Relaxed structures from a DFT study of interstitial Ru in Cu2O (Pn-3m)

They can include metastable forms and reference structures, such as a clean host or a free molecule. Learned potentials proposed many of the starting structures, and made any amorphous part.

A periodic cell (36 Cu, 18 O and 1 Ru atoms, charge -3, net moment 1 μB), relaxed in DD-RSH-CAM with forces of up to 0.17 eV/Å left:
55
Lattice="0 -4.2466 -8.4931 -8.4931 0 4.2466 -4.2466 8.4931 0" pbc="T T T"
Cu -4.341 4.056 -8.094
O -3.175 0.933 -7.193
Cu -1.969 -0.178 -6.376
O -3.889 4.515 -6.404
Cu -6.509 4.232 -6.281
Cu -4.354 2.083 -6.219
Cu -4.503 -2.727 -5.929
O -5.111 -0.763 -5.855
O -5.642 3.027 -5.158
Cu -6.337 -1.497 -4.518
Cu -4.202 0.038 -4.477
Cu -1.761 -1.958 -4.254
Cu -4.421 4.181 -4.255
Cu -10.813 1.869 -4.249
Ru -10.197 4.477 -4.216
Cu -8.511 -0.048 -4.142
Cu -2.068 1.963 -4.093
Cu -6.661 2.062 -4.055
Cu -7.71 4.577 -3.996
O -3.282 0.946 -3.163
O -7.63 1.041 -2.934
O -6.965 6.001 -2.777
Cu -7.659 -2.144 -2.651
Cu -8.758 2.73 -2.734
Cu -4.971 -2.37 -2.523
Cu -4.139 6.399 -2.214
Cu -6.325 0.014 -2.078
Cu -2.087 -0.025 -2.141
Cu -4.273 2.097 -2.136
Cu -6.136 4.579 -1.968
Cu -10.734 3.906 -1.649
O -9.22 -1.287 -1.379
O -5.246 3.234 -1.073
O -5.058 7.601 -1.123
O -5.169 -1.006 -1.028
O -9.386 2.99 -0.795
Cu -8.421 -0.057 -0.272
Cu -6.406 2.19 -0.113
Cu -10.55 6.366 -0.077
Cu -6.29 6.584 -0.149
Cu -4.167 0.075 0.027
Cu -2.1 2.154 0.013
Cu -8.435 4.315 0.015
Cu -4.207 4.161 0.146
O -7.551 1.131 0.843
O -11.659 5.248 0.937
O -7.466 5.601 0.9
O -3.172 1.159 1.102
Cu -6.59 -0.111 1.791
Cu -6.348 4.519 1.847
Cu -8.47 2.122 2.105
Cu -10.631 4.219 2.073
Cu -8.638 6.428 2.053
O -10.06 7.158 2.951
O -9.535 3.203 3.169

A periodic cell (36 Cu, 18 O and 1 Ru atoms, charge +2, net moment 2 μB), relaxed in DD-RSH-CAM with forces of up to 0.18 eV/Å left:
55
Lattice="0 -4.2466 -8.4931 -8.4931 0 4.2466 -4.2466 8.4931 0" pbc="T T T"
Cu -0.309 -4.094 -8.36
O -3.184 1.024 -7.458
Cu -4.166 2.213 -6.437
Cu -6.362 4.254 -6.374
Cu -4.313 -2.198 -6.31
Cu -2.192 0.008 -6.332
O -9.464 3.062 -5.416
O -5.298 -1.012 -5.288
O -5.178 3.306 -5.34
O -1.176 -0.976 -5.199
Cu -10.465 1.794 -4.351
Cu -8.163 4.11 -4.386
Cu -6.269 2.204 -4.322
Ru -10.605 4.261 -4.251
Cu -2.174 -2.107 -4.183
Cu -8.483 0.007 -4.249
Cu -4.225 0.041 -4.247
Cu -4.164 4.328 -4.175
Cu -6.505 -1.786 -4.146
O -7.454 1.198 -3.304
O -3.188 1.09 -3.177
O -7.42 5.272 -3.152
O -7.508 -3.048 -3.077
Cu -4.324 -2.155 -2.191
Cu -6.441 0.09 -2.217
Cu -8.529 2.217 -2.18
Cu -2.144 0.016 -2.139
Cu -4.237 2.127 -2.127
Cu -6.332 4.242 -2.112
Cu -4.154 6.415 -2.056
Cu -8.601 -2.007 -2.012
Cu -10.741 4.415 -1.788
O -5.425 -1.063 -1.178
O -5.287 3.164 -1.079
O -5.303 7.484 -1.093
O -9.577 3.212 -1.024
Cu -4.313 -0.069 -0.075
Cu -6.305 6.369 -0.065
Cu -8.522 0.043 0.017
Cu -10.604 2.136 0.036
Cu -6.365 2.12 -0.043
Cu -8.45 4.218 -0.021
Cu -4.253 4.215 -0.007
Cu -10.61 6.376 0
Cu -2.207 2.055 0.069
O -7.305 5.238 0.95
O -7.393 1.048 1.019
O -3.299 0.957 1.087
O -11.549 5.321 1.178
Cu -6.231 -0.152 1.791
Cu -8.371 6.269 2.01
Cu -6.289 4.252 2.081
Cu -8.441 2.045 2.174
Cu -10.529 4.168 2.213
O -9.514 3.063 3.301

A periodic cell (36 Cu, 18 O and 1 Ru atoms, charge +1, net moment 1 μB), relaxed in DD-RSH-CAM:
55
Lattice="0 -4.2466 -8.4931 -8.4931 0 4.2466 -4.2466 8.4931 0" pbc="T T T"
O -3.348 1.226 -7.301
Cu -4.213 -2.11 -6.465
Cu -6.407 4.236 -6.346
Cu -4.405 2.232 -6.225
Cu -2.308 0.163 -6.027
O -1.144 -1.171 -5.394
O -5.292 -1.093 -5.37
O -9.528 3.097 -5.245
O -5.453 3.238 -5.132
Cu -8.382 -0.207 -4.397
Cu -6.325 -2.197 -4.313
Cu -2.151 -2.183 -4.254
Cu -2.136 2.078 -4.259
Cu -4.287 -0.029 -4.242
Cu -6.467 2.05 -4.166
Cu -8.49 4.203 -4.228
Cu -4.246 4.223 -4.165
Cu -10.741 2.321 -4.101
O -7.428 -3.214 -3.236
O -7.547 0.924 -3.2
O -3.186 1.01 -3.185
O -7.433 5.258 -3.177
Cu -8.655 -2.16 -2.351
Cu -6.414 -0.082 -2.168
Cu -2.091 -0.115 -2.184
Cu -8.502 6.318 -2.156
Cu -8.572 2.024 -2.145
Cu -10.639 4.244 -2.122
Cu -6.389 4.182 -2.124
Cu -4.177 6.241 -2.111
Cu -4.068 2.11 -1.993
O -5.326 -1.123 -1.128
O -9.58 3.137 -1.091
O -5.288 3.151 -1.09
O -5.285 7.295 -1.108
Ru -1.946 1.842 -0.227
Cu -8.468 -0.213 -0.129
Cu -4.227 -0.079 -0.085
Cu -6.304 1.986 -0.128
Cu -8.487 4.193 -0.054
Cu -4.238 8.415 -0.052
Cu -10.578 6.276 -0.038
Cu -6.434 6.352 -0.027
Cu -2.423 4.12 0.123
Cu -4.735 4.468 0.163
O -7.243 0.749 0.83
O -3.187 0.99 0.997
O -7.469 5.272 1.047
O -11.57 5.212 1.09
Cu -8.268 1.814 1.874
Cu -10.43 4.037 1.934
Cu -6.266 -0.177 2.061
Cu -6.405 4.215 2.118
Cu -8.511 6.282 2.162
O -9.258 2.936 2.873

A periodic cell (36 Cu and 18 O atoms), relaxed in HSE06 with forces of up to 0.16 eV/Å left:
54
Lattice="0 -4.2466 -8.4931 -8.4931 0 4.2466 -4.2466 8.4931 0" pbc="T T T"
O -3.195 1.053 -7.44
Cu -4.234 -2.102 -6.353
Cu -2.126 0.007 -6.367
Cu -4.247 2.114 -6.37
Cu -6.362 4.241 -6.351
O -5.288 -1.018 -5.308
O -1.053 -1.038 -5.299
O -9.538 3.183 -5.286
O -5.298 3.175 -5.3
Cu -6.344 -2.079 -4.243
Cu -2.11 -2.096 -4.232
Cu -8.502 0.01 -4.24
Cu -4.221 0.023 -4.226
Cu -10.615 2.122 -4.24
Cu -6.371 2.126 -4.237
Cu -2.128 2.114 -4.224
Cu -12.72 4.263 -4.215
Cu -8.478 4.265 -4.236
Cu -4.253 4.258 -4.238
O -7.408 -3.138 -3.183
O -7.438 1.072 -3.173
O -7.427 5.342 -3.174
O -3.158 1.058 -3.137
Cu -8.476 -2.093 -2.111
Cu -4.247 -2.099 -2.109
Cu -6.374 0.018 -2.104
Cu -2.097 -0.001 -2.073
Cu -8.508 2.122 -2.125
Cu -4.244 2.123 -2.104
Cu -10.62 4.268 -2.128
Cu -6.38 4.26 -2.122
Cu -4.244 6.378 -2.093
O -9.592 3.172 -1.073
O -5.334 3.179 -1.067
O -5.308 -1.042 -1.043
O -5.293 7.426 -1.006
Cu -8.485 0.015 0.022
Cu -4.241 0.01 0.026
Cu -6.382 2.121 0.013
Cu -2.128 2.128 0.018
Cu -8.548 4.247 -0.005
Cu -4.267 4.238 -0.003
Cu -10.619 6.389 0.016
Cu -6.382 6.356 0.021
O -7.467 5.283 1.049
O -7.425 1.066 1.099
O -3.176 1.065 1.093
O -11.688 5.326 1.071
Cu -8.502 2.131 2.142
Cu -10.63 4.258 2.13
Cu -6.379 4.253 2.116
Cu -8.501 6.358 2.128
Cu -6.359 0.001 2.153
O -9.571 3.194 3.193

A periodic cell (36 Cu and 18 O atoms), relaxed in DD-RSH-CAM with forces of up to 0.24 eV/Å left:
54
Lattice="0 -4.2466 -8.4931 -8.4931 0 4.2466 -4.2466 8.4931 0" pbc="T T T"
O -3.184 1.106 -7.457
Cu -4.236 -2.093 -6.382
Cu -6.367 0.038 -6.375
Cu -2.124 0.045 -6.399
Cu -4.226 2.174 -6.387
Cu -6.349 4.286 -6.373
O -5.297 -1.026 -5.323
O -1.064 -1.014 -5.34
O -9.517 3.247 -5.29
O -5.274 3.235 -5.315
Cu -2.106 -2.071 -4.252
Cu -8.479 0.04 -4.253
Cu -4.238 0.032 -4.253
Cu -10.589 2.177 -4.252
Cu -6.343 2.177 -4.258
Cu -8.479 -4.2 -4.232
Cu -6.35 -2.084 -4.249
Cu -8.45 4.312 -4.228
Cu -4.225 4.292 -4.237
O -7.407 -3.139 -3.174
O -7.416 1.119 -3.206
O -3.178 1.092 -3.183
O -7.385 5.381 -3.154
Cu -8.472 -2.071 -2.126
Cu -4.257 -2.079 -2.113
Cu -6.375 0.046 -2.136
Cu -2.116 0.036 -2.116
Cu -4.245 2.148 -2.123
Cu -8.479 2.166 -2.133
Cu -10.594 4.288 -2.116
Cu -6.349 4.285 -2.11
Cu -4.241 6.414 -2.103
O -5.334 -1.023 -1.065
O -9.545 3.212 -1.059
O -5.309 3.198 -1.056
O -5.302 7.478 -1.044
Cu -8.496 0.029 -0.01
Cu -4.252 0.029 -0.006
Cu -6.374 2.139 0.004
Cu -2.115 2.148 -0.001
Cu -10.608 2.153 0.002
Cu -8.491 4.282 0.006
Cu -4.245 4.277 -0.012
Cu -10.624 6.409 0.013
Cu -6.368 6.414 0.01
O -7.439 1.082 1.063
O -3.178 1.083 1.057
O -11.67 5.35 1.09
O -7.434 5.35 1.067
Cu -6.347 0.035 2.135
Cu -8.486 2.145 2.13
Cu -10.604 4.281 2.138
Cu -8.476 6.421 2.134
O -9.543 3.211 3.189
